First-principles data

With r2SCANh, we obtain for LuB3C3 in #189 a cell volume per atom of 10.9 Å^3/atom.

Calculations on PaRhIr2Au2 in C2/m with DFT (LDA) yield a cell volume per atom of 16.3 Å^3/atom.

Calculations on IrN6F in #62 with r2SCAN+rVV10 yield a cell volume per atom of 16.3 Å^3/atom.

With DFT-r2SCAN, we obtain for Nb29N50 in Amm2 a cell volume per atom of 13.1 Å^3/atom.

With r2SCANh, we obtain for Ga7Al7BiAs13 in #146 a cell volume per atom of 23.2 Å^3/atom.

Calculations on Mn2FeCr5N8 in #123 with DFT-r2SCAN yield a cell volume per atom of 9.0 Å^3/atom.

With r2SCAN+U, we obtain for LiGdMg2Mo6O16 in P3m1 a cell volume per atom of 12.5 Å^3/atom.

With DFT-r2SCAN, we obtain for MgZn2O3 in #36 a cell volume per atom of 11.8 Å^3/atom.

With DFT-r2SCAN, we obtain for La2AsO2 in #164 a cell volume per atom of 21.3 Å^3/atom.

With DFT-r2SCAN, we obtain for Zn75In4Cr25N104 in #1 a cell volume per atom of 11.4 Å^3/atom.

Calculations on CsZnSi3As5 in #17 with HSE06+D3 yield a cell volume per atom of 23.0 Å^3/atom.

With r2SCANh, we obtain for BiSc(BO3)2 in #148 a cell volume per atom of 11.3 Å^3/atom.

Calculations on YCoAl2 in Cmcm with DFT-r2SCAN yield a cell volume per atom of 17.6 Å^3/atom.

Calculations on KLaTeO5 in #62 with DFT-r2SCAN yield a cell volume per atom of 17.5 Å^3/atom.

With DFT-r2SCAN, we obtain for Ti3O5 (trititanium pentoxide) in #12 a cell volume per atom of 10.6 Å^3/atom. In experiments on Ti3O5 (Cmcm), the volume is 10.77 Å³/atom (diffraction).

Calculations on CaCoC2 in #38 with DFT-r2SCAN yield a cell volume per atom of 12.6 Å^3/atom.